Simulation summary

Q: What does rigid-ion Morse (force field) give for NaCl-type SrO?
A: The volume is 17.0 Å3/atom.
Experiment gives it a volume of 14.99 Å³/atom (diffraction).

Q: What does PBEsol give for rhombohedral InGaC3N6 (R3c, #161)?
A: The volume is 12.7 Å3/atom.

Task: estimate the PET-MAD-S 1.6 (machine-learned potential) result for orthorhombic silver oxide (Ag2O3) (Fdd2, #43) (uniaxial strain ∥ [001]: -1.5%).
Answer: volume 12.3 Å3/atom
Measurements on unstrained Ag2O3 (Fdd2) find a volume of 12.36 Å³/atom (diffraction).

Task: estimate the PBE result for trigonal cobalt zinc oxide (CoZnO2) (P3m1, #156) (ferromagnetic (0001) planes stacked antiferromagnetically).
Answer: volume 12.3 Å3/atom

Task: estimate the LDA result for rock-salt CrN (Fm-3m) (remark: not the ground state).
Answer: volume 8.1 Å3/atom
In experiments on it, the volume is 8.92 Å³/atom (diffraction).

Q: What does PBE give for RuIrCo (Imm2) (-0.8% uniaxial strain along [001])?
A: The volume is 13.0 Å3/atom.

Task: estimate the PBEsol result for orthorhombic V2Mo2Ge3Si5 (Amm2, #38).
Answer: volume 13.5 Å3/atom

Q: What does r2SCAN give for monoclinic hafnium zirconium oxide (HfZrO4) (C2/m, #12)?
A: The volume is 14.6 Å3/atom.

Q: What does PBE+D3(BJ) give for trigonal VWSSe3 (P3m1, #156)?
A: The volume is 18.9 Å3/atom.

Task: estimate the PBE result for GaAl3P2As2 (Pm) (-1% biaxial strain in the (001) plane).
Answer: volume 21.9 Å3/atom

Q: What does PBE give for SnSi3Ge4 (P3m1)?
A: The volume is 23.8 Å3/atom.

Q: What does SevenNet-0 (machine-learned potential) give for trigonal Ag3Bi2SbS6 (P-3m1, #164) (at 3 GPa)?
A: The volume is 21.3 Å3/atom.

Q: What does PBEsol give for tetragonal Mn2AuZn intermetallic (P4/mmm, #123)?
A: The volume is 14.4 Å3/atom.

Q: What does PBE give for tetragonal titanium sulfide (TiS) (P4/nmm, #129) (remark: doubtful)?
A: The volume is 16.8 Å3/atom.
Experiment gives TiS (R-3m) a volume of 14.86 Å³/atom (diffraction).

Q: What does PET-MAD-S 1.6 (machine-learned potential) give for Sr4CuCoN4 (C2/m)?
A: The volume is 18.4 Å3/atom.

Task: estimate the PBE+SOC result for cubic ZrSiO4 (F-43m, #216) (at 5 GPa).
Answer: volume 22.7 Å3/atom
Experiment gives ZrSiO4 (I41/amd) at ambient pressure a volume of 10.97 Å³/atom (diffraction).

Task: estimate the r2SCAN result for monoclinic NbW2Mo intermetallic (Pm, #6).
Answer: volume 16.3 Å3/atom

Task: estimate the PET-OMat-S (machine-learned potential) result for C15 CaPt2.
Answer: volume 19.1 Å3/atom

Task: estimate the MACE-MPA-0 (machine-learned potential) result for orthorhombic TaW2Co8Ni intermetallic (Pmm2, #25).
Answer: volume 11.8 Å3/atom

Q: What does PBE give for monoclinic BiPSe4 (Cm, #8)?
A: The volume is 33.5 Å3/atom.

Task: estimate the vdW-DF-cx result for trigonal cadmium zinc selenide (CdZn2Se3) (P3m1, #156).
Answer: volume 25.0 Å3/atom

Q: What does PBE give for sphalerite (ZnS)?
A: The volume is 20.2 Å3/atom.
Experimentally, it has a volume of 20.51 Å³/atom (diffraction).

Task: estimate the PET-OMat-S (machine-learned potential) result for hunchunite (Au2Pb) ((001)-plane biaxial strain: +1%).
Answer: volume 22.3 Å3/atom
Measurements on unstrained Au2Pb (Fd-3m) find a volume of 20.75 Å³/atom (diffraction).

Q: What does revPBE+D3(BJ) give for rutile GeO2 (P42/mnm, #136)?
A: The volume is 9.6 Å3/atom.
As measured, it has a volume of 9.21 Å³/atom (diffraction).